Compound  Space group  System  Method  Remark  Result  experimental value
Sr5As2P6  C2/m  -  r2SCAN+rVV10  -  magnetization M 0.0 Bohr magnetons per atom  -
ZnLaPO  P4/nmm, no. 129  -  DD-r2SCANH with spin-orbit coupling  -  DD-r²SCANH direct–fundamental gap difference Eg,dir − Eg 0.00 eV  -
SiTe  R3m, no. 160  -  r2SCAN+rVV10  -  atomic volume 25 Å³/atom  -
Al₂MgGeN₄  I-42m, no. 121  temperature: 300  HSE06  -  lattice thermal conductivity along the most conductive direction at 300 K from the Boltzmann transport equation with HSE06 94.14 W/mK; isotopically pure mean κL at 300 K (HSE06, BTE) 105.07 W/mK; fractional four-phonon scattering rate Γ4/Γ_tot of heat-carrying phonons at 300 K from the HSE06 Boltzmann transport equation (BTE) 1.4 %; Λ at κ_cum/κL = 0.5 (HSE06 phonon BTE, 300 K) 190.5 nm; a-axis lattice thermal conductivity at 300 K (BTE, HSE06) 94.14 W/mK; lattice thermal conductivity along the b axis at 300 K from the Boltzmann transport equation with HSE06 94.14 W/mK  -
Nb₄Sr₅O₁₅  P-3m1, no. 164  -  r²SCAN  -  atomic volume 13 Å³/atom  Nb4Sr5O15 (P-3c1): volume 13.30 Å³/atom (293 K, diffraction)
InSc₃S₆  R3, no. 146  -  r2SCAN+rVV10  -  atomic volume 21 Å³/atom  -
Zr₃Ba₈Sb₄O₂₄  P-3m1, no. 164  -  MPB, on r2SCAN with the gap of HSE06  -  shortest wavelength with anomalous dispersion in a waveguide 579 nm  -
AuCdSn  F-43m  -  Ziman's formula (on r2SCAN's electron-phonon coupling, with PBEsol's spin-orbit correction)  -  (1/ρ)(dρ/dT) of the phonon-limited resistivity at 300 K in r2SCAN with any SOC correction 0.344 % per K  -
orthorhombic LiVO₅P  -  -  r2SCAN+U  -  calculated Eg (direct) 1.79 eV  -
Ba5In4Te4S7  Imm2  -  the Bethe-Salpeter equation for an X-ray absorption spectrum (on r2SCAN's bands)  at one of S's 4 sites  σ_abs at the first S K-edge XAS peak (BSE) 0.17 Mb  -
CrTm₃O₆(21-34) slab  R-3, no. 148  -  r²SCAN  -  surface energy σ 1.5 J/m^2  -
SnSr₆O₈  Fm-3m, no. 225  -  Boltzmann equation in r2SCAN  -  ratio of coherence conductivity κc to total lattice thermal conductivity κL at 300 K (BTE with the r2SCAN functional) 6.29 %; κL anisotropy (max/min) at 300 K from the r²SCAN phonon BTE 1.00; smallest principal value of the lattice thermal conductivity tensor at 300 K calculated with the r²SCAN functional 5.39 W/mK; average phonon linewidth-to-frequency ratio at 300 K from the Boltzmann transport equation with r2SCAN 2.59 %; κl,avg (300 K, phonon BTE, r2SCAN) 5.39 W/mK  -
Ga₃Rh₄Ta  I4/mmm, no. 139  -  r2SCAN, from the Fermi surface  -  mean intraband plasma frequency 4.16 eV  -
W₃La₂O₁₂(010) slab  C2/c, no. 15  -  r²SCAN  -  IP 7.7 eV  -
SbSiTe3  R-3  (0001) surface  PBEsol  -  IP 4.8 eV  -
Cd4TeSe3  Pmm2  -  an optimally tuned hybrid (PBE-based, with a spin-orbit correction)  -  calculated Eg,dir − Eg,fund (OT hybrid functional) 0.00 eV  -
Y6Ga2Al  Pnma  -  r²SCAN  -  ρ 4.89 g cm⁻³; E_hull (compound itself excluded from the hull) 38 meV/atom; cohesive energy 4.22 eV/atom; total density of states (TDOS) at EF 0.60 per eV per atom  -
HgGeN₂  Pna2₁, no. 33  -  r²SCAN  -  shear modulus μ 69 GPa; Young's modulus E 180 GPa  -
Bi₄SnPo₇  P-3m1, no. 164  -  optB86b-vdW  -  ρ 9.22 g cm⁻³; E_hull (compound itself excluded from the hull) 3 meV/atom  -
CaCuAl4  Cmcm  -  r²SCAN  -  enthalpy of formation -0.3 eV/atom  -
CuAu-I ordered In₀.₅Ga₀.₅As  P-4m2, no. 115  -  r²SCAN  -  electron-phonon coupling strength calculated with r2SCAN at a hole concentration of 0.05 per atom 0.208; logarithmic average phonon frequency ω_log at 0.05 holes per atom in r2SCAN 13.9 meV; anisotropic Tc at a doping of 0.05 holes per atom (r2SCAN) 0.0 K; superconducting critical temperature Tc at a hole concentration of 0.05 per atom in r2SCAN 0.0 K  -
Y5GaTe4  I4/m  (001) surface  r2SCAN+rVV10  -  work function Φ 3.2 eV  -
AlTe  R3m, no. 160  -  r2SCAN+D4  -  atomic volume 32 Å³/atom  -
Cr₃P₄O₁₄  P-1, no. 2  -  r2SCAN+U  the magnetic order is undecided  largest atom-resolved magnetic moment 3.05 Bohr magnetons; volume magnetization μ0M 0.10 T; energy of the lowest non-ferromagnetic order relative to the ferromagnetic state -2 meV per magnetic atom  -